With HSE06 hybrid DFT, we obtain for YGaTeO6 (space group P-31c, No. 163) a total magnetic moment per atom of 0.0 Bohr magnetons per atom.
With r2SCAN meta-GGA, we obtain for Ti2Cr2C3 (space group C2/m) a calculated electronic band gap of 0.0 eV.
Calculations on a (210)-oriented Ho3InN surface (space group Pm-3m, No. 221) with r2SCAN meta-GGA yield a surface formation energy of 1.6 J/m^2.
With r2SCAN meta-GGA, we obtain for In5Te (space group Cm, No. 8) a theoretical density of 6.68 g/cm3, an energy above the lowest-energy combination of other phases of 68 meV atom⁻¹ and a DOS(EF) of 0.38 per eV per atom.
With the Boltzmann equation for a metal (r²SCAN, scaled by Ziman's formula, with PBEsol's spin-orbit correction), we obtain for PtSbTe (space group P2_13, No. 198) a phonon-limited resistivity at 77 K from the Ziman formula (r2SCAN, including any spin-orbit correction) of 7.64 uOhm cm.
Calculations on Sb8Te3 (space group R-3m, No. 166) with r²SCAN+rVV10 yield a theoretical density of 6.48 g/cm3, an energy above the lowest-energy combination of other phases of 4 meV atom⁻¹, an atomisation energy per atom of 2.77 eV/atom and a DOS(EF) of 0.06 per eV per atom.
Calculations on Ni4(PO4)3 (space group I-42d) (temperature: 300, grain: 20) with Boltzmann equation in PET-OMat, on a structure that the potential relaxed and DFT didn't (remark: without scattering by electrons or spins; metallic, and in good metals electrons carry most of the heat; the lattice part leaves out scattering by electrons, so may be too high) yield a mean lattice thermal conductivity κL at room temperature (BTE, machine learning potential) of 3.86 W/mK, a phonon thermal conductivity in the direction of highest conductivity at room temperature from Boltzmann transport calculations with an ML potential of 4.30 W/mK, a lattice thermal conductivity along the least conductive direction at room temperature (BTE, machine-learned potential) of 2.97 W/mK, a MLIP-based Boltzmann-transport lattice thermal conductivity anisotropy (highest/lowest direction) at room temperature of 1.45, a κL,avg (300 K, isotopically pure, BTE, MLIP) of 3.88 W/mK and an a-axis lattice thermal conductivity at room temperature (BTE, machine-learned potential) of 4.30 W/mK.
With r2SCAN meta-GGA, we obtain for SrZn2Sn2 (space group P21/m) a total magnetic moment per atom of 0.0 Bohr magnetons per atom.
With r2SCAN meta-GGA, we obtain for Ba3La4O9 (space group R3, No. 146) a calculated electronic band gap of 3.3 eV.
With G0W0@r²SCAN, we obtain for Ti2ZnN (space group P63/mmc) a hot-electron lifetime at 2 eV (G0W0) of 4.5 fs, an electron IMFP at 2 eV (G0W0) of 1.2 nm, an electron IMFP at 5 eV (G0W0) of 0.4 nm, a τh at 2 eV (G₀W₀) of 3.2 fs and a hot-hole inelastic mean free path λh at 2 eV from one-shot GW of 0.85 nm.
Calculations on Cu4SnGe (space group Cmcm) with GGA-PBEsol yield a total magnetic moment per atom of 0.0 Bohr magnetons per atom.
With r2SCAN meta-GGA, we obtain for a (10-11)-oriented ScFe3Si2 surface (space group P6/mmm, No. 191) a surface formation energy of 2.3 J/m^2.
With r2SCAN meta-GGA, we obtain for L21 Co2MnSn a formation energy from the elements of -0.1 eV/atom. Experimentally, it has a formation enthalpy of -62.5 kJ/mol (give or take 0.029, at 298 K, by direct synthesis calorimetry).
Calculations on Ag2InF6 (space group P321, No. 150) (temperature: 300) with Boltzmann equation in r²SCAN yield a ⟨Γ/ω⟩ (phonon BTE, r2SCAN, 300 K) of 10.90 %.
With r2SCAN meta-GGA, we obtain for terbium monosulfide (TbS) (space group Pm-3m, No. 221) a formation energy from the elements of -1.9 eV/atom.
Calculations on Nb5Ge3B (space group P6_3/mcm, No. 193) with r²SCAN, Reuss's bound at 300 K yield a r2SCAN-calculated K_Reuss at room temperature of 191.2 GPa.